Simulation summary

crystal; space group; system; method; average volume per atom [Å³ per atom]; measured
CdAgPt2In2; P-4m2; -; HSE06 hybrid DFT; 21; -
tetragonal MgK2GeTe4; No. 121; -; HSE06 hybrid DFT; 34; -
Cu2GaAl2; P-3m1; -; HSE06 hybrid DFT; 15; -
orthorhombic Ni6ZrHf2Mg3; No. 71; -; r2SCAN+rVV10; 15; -
zinc-blende AlAs; F-43m; +1.5% biaxial strain in the (001) plane; SG4; 23; unstrained AlAs (F-43m): volume = 22.67 Å³/atom (diffraction)
rhombohedral AuLa2Ca; No. 166; -; PET-OMat-S (machine-learned potential); 37; -
monoclinic Sn3Pb7; No. 12; -2% (001) biaxial strain; PET-OMAD-S (machine-learned potential); 29; -
monoclinic Al2Si2O7; No. 12; -; MACE-MPA-0 (machine-learned potential); 10; -
Rb2NaTeH; P4/mmm; -; r2SCAN meta-GGA; 32; -
Ca4Zn4Si3Ge; Imm2; -; HSEsol; 21; -
monoclinic NiMg2N2; No. 12; +1.5% (001) biaxial strain; HSE06 hybrid DFT; 12; -
monoclinic Bi2RbNaSe4; No. 5; -; PBEsol+D3(BJ); 28; -
orthorhombic Sn2CuAu2Ni; No. 71; uniaxially strained by +1.5% along [001]; HSE06 hybrid DFT; 18; -
rhombohedral Mg3Be2Se5; No. 160; -; MACE-MPA-0 (machine-learned potential); 23; -
Ag5Y; P4/mmm; -; r2SCAN meta-GGA; 19; -
orthorhombic CaBa3Te4; No. 65; -; DFT (PBEsol); 39; -
antiperovskite Sr3PbO; Pm-3m; -; HSE06 hybrid DFT; 28; volume = 27.32 Å³/atom (diffraction)
orthorhombic AlInAsSb; No. 25; uniaxially strained by -1.2% along [010]; MACE-MPA-0 (machine-learned potential); 29; -
cubic barium oxide; No. 216; -; vdW-DF3-opt1; 26; -
γ-P3N5; Imm2; at 16 GPa; PET-OMat-S (machine-learned potential); 9; P3N5 (Imm2) at ambient pressure: volume = 9.25 Å³/atom (diffraction)
cubic nickel monoaluminide; No. 198; -; DFT-LDA; 12; NiAl (Pm-3m): volume = 11.96 Å³/atom (diffraction)
orthorhombic ZrHfY2Sb2; No. 71; -; SevenNet-0 (machine-learned potential); 25; -
tetragonal PtTi2W; No. 123; -; r2SCAN meta-GGA; 15; -
BaW2Se6; C2/m; -; HSE06 hybrid DFT; 29; -
Ag2CdSiS2Se2; Fmm2; -; r2SCAN meta-GGA; 24; -
orthorhombic CuKO; No. 63; -; r2SCAN meta-GGA; 21; CuKO (I-4m2): volume = 19.82 Å³/atom (diffraction)
orthorhombic Ge5Si2C; No. 35; 8 GPa; DFT (PBEsol); 17; -
rock-salt titanium nitride; No. 225; -2% (111) biaxial strain; HSE06 hybrid DFT; 9; unstrained TiN (Fm-3m): volume = 9.49 Å³/atom (diffraction)
cubic Mg3BeTe4; No. 215; -; r2SCAN meta-GGA; 31; -
trigonal Si3GeSn2; No. 156; -; DFT (PBEsol); 25; -
Cu2HgGeTe2SSe; Cm; +2.4% uniaxial strain along [001]; r2SCAN meta-GGA; 25; -
monoclinic TiSnO3; No. 11; -; rVV10; 15; -